Computed values

With GGA-PBEsol, we obtain for PdIn₆ (space group P4/mmm, no. 123) a density of states within about 0.2 eV of the Fermi level of 0.457 states/eV per atom. With LDA, we obtain for FePtAgNi₅ (space group P4/mmm, no. 123) a density of states within about 0.2 eV of the Fermi level of 1.225 states/eV per atom, a spin polarisation near the Fermi level of -57.34 % and a largest spin moment on one atom of 2.762 μB. Calculations on A15 Nb₃Au (+1% (110) biaxial strain, out-of-plane dimension fixed) with GGA-PBEsol yield a density of states within about 0.2 eV of the Fermi level of 1.425 states/eV per atom, an energy relative to the unstrained cell of 4.877 meV/atom and a mean in-plane stress, positive in tension of 4.227 GPa. Calculations on Ga₂AlBSb₄ (space group P3m1, no. 156) (under biaxial strain of -1% in the (0001) plane) with r2SCAN+SOC yield a density of states within about 0.2 eV of the Fermi level of 0.026 states/eV per atom, an energy relative to the unstrained cell of 2.266 meV/atom and a mean in-plane stress, positive in tension of -1.412 GPa. With r2SCAN+SOC, we obtain for Zr₃MoCN₃ (space group Amm2, no. 38) a density of states within about 0.2 eV of the Fermi level of 0.328 states/eV per atom. Calculations on WAlO₄ (space group Cmmm, no. 65) (uniaxial ε_[001] = -4.5%, ε⊥ = 0) with r2SCAN+SOC yield a density of states within about 0.2 eV of the Fermi level of 0.153 states/eV per atom. Calculations on Ni₄PtAl₅ (space group P4/mmm, no. 123) with r2SCAN+rVV10 yield a density of states within about 0.2 eV of the Fermi level of 0.391 states/eV per atom. Calculations on RuB (ruthenium monoboride) (space group Immm, no. 71) with WC yield a density of states within about 0.2 eV of the Fermi level of 0.307 states/eV per atom and a mean Fermi velocity of 6.239 10⁵ m/s. With OFR2, we obtain for Ta₃InC (space group Cmcm, no. 63) a density of states within about 0.2 eV of the Fermi level of 0.396 states/eV per atom. With r2SCAN+SOC, we obtain for LiGdPtGe₂ (space group I4̄m2, no. 119) a density of states within about 0.2 eV of the Fermi level of 0.325 states/eV per atom, a largest spin moment on one atom of 6.815 μB and a largest orbital moment on one atom, in size of 0.009 μB. Calculations on BaLaCu₂Sb₂ (space group P3̄m1, no. 164) with GGA-PBEsol yield a density of states within about 0.2 eV of the Fermi level of 0.595 states/eV per atom, a shear modulus (Hill average) of 37.09 GPa, a Young's modulus (Hill average) of 93.25 GPa, an elastic constant C11 of 128.7 GPa, an elastic constant C12 of 45.36 GPa and an elastic constant C13 of 39.19 GPa. With TPSS, we obtain for Zr₄CN (space group Cmmm, no. 65) (under biaxial strain of +2% in the (010) plane) a density of states within about 0.2 eV of the Fermi level of 0.609 states/eV per atom, an energy relative to the unstrained cell of 13.79 meV/atom and a mean in-plane stress, positive in tension of 6.589 GPa. With r2SCAN+SOC, we obtain for MgHfPt4Zn2 (space group P4/mmm) (on the lattice of MgHfRh4Zn2) a density of states within about 0.2 eV of the Fermi level of 0.485 states/eV per atom. Calculations on CoNiGeSi (space group Pmc21) with r2SCAN+rVV10 yield a density of states within about 0.2 eV of the Fermi level of 0.301 states/eV per atom. Calculations on BaAlAu₂Zn (space group I4̄m2, no. 119) with r2SCAN+SOC yield a density of states within about 0.2 eV of the Fermi level of 0.455 states/eV per atom. Calculations on AgCuAl6 (space group Cmmm) with rSCAN yield a density of states within about 0.2 eV of the Fermi level of 0.285 states/eV per atom. With HSE06, we obtain for Co2FeAl (space group Fm-3m) (-3% biaxial strain in the (001) plane, other dimensions held) a density of states within about 0.2 eV of the Fermi level of 0.145 states/eV per atom, a spin polarisation near the Fermi level of 89.65 %, a largest spin moment on one atom of 3.134 μB, an energy relative to the unstrained cell of 26.10 meV/atom and a mean in-plane stress, positive in tension of -14.03 GPa. When CoFe0.5Al0.5 (Pm-3m) is measured, the ordered moment is 2.68 μB (film, 10 nm, for Fe, 300 K, XMCD sum rules). Calculations on γ-TiCu (space group P4/nmm) (-2.4% biaxial strain in the (100) plane) with WC yield a density of states within about 0.2 eV of the Fermi level of 0.617 states/eV per atom and a mean Fermi velocity of 3.786 10⁵ m/s. With WC, we obtain for L10 AuCu (space group P4/mmm, no. 123) (-1.6% [001] uniaxial strain) a density of states within about 0.2 eV of the Fermi level of 0.304 states/eV per atom. With WC, we obtain for Zr₃Rh₂In₃ (space group P6̄2m, no. 189) a density of states within about 0.2 eV of the Fermi level of 0.463 states/eV per atom. Calculations on BaGe₂ (barium digermanide) (space group P3̄m1, no. 164) (keeping the BaSi₂ lattice) with GGA-PBEsol yield a density of states within about 0.2 eV of the Fermi level of 0.170 states/eV per atom and a mean Fermi velocity of 5.295 10⁵ m/s. With AM05, we obtain for SrAg2PbS4 (space group I-42m) (-0.75% uniaxial strain along [100]) a density of states within about 0.2 eV of the Fermi level of 0.573 states/eV per atom. Calculations on CdPt₂In (space group Pmm2, no. 25) with BLYP (remark: doubtful) yield a density of states within about 0.2 eV of the Fermi level of 0.291 states/eV per atom and a mean Fermi velocity of 10.98 10⁵ m/s. Calculations on LiB (lithium monoboride) (space group P6₃/mmc, no. 194) (keeping the IrB lattice) with LDA yield a density of states within about 0.2 eV of the Fermi level of 0.459 states/eV per atom and a mean Fermi velocity of 5.706 10⁵ m/s.